compound & space group & case & theory & computed minimum vertical band gap [eV] & expt. \\
\hline
ScInSe3 & P3m1 & - & HSE06 & 1.808 & - \\
α-quartz SiO2 (0001) & P3121, No. 152 & 10.9 Å film & HSE06@PBE & 5.723 & bulk SiO2 (P42/mnm): optical gap 8.75 eV (single crystal, 290 K, optical absorption threshold) \\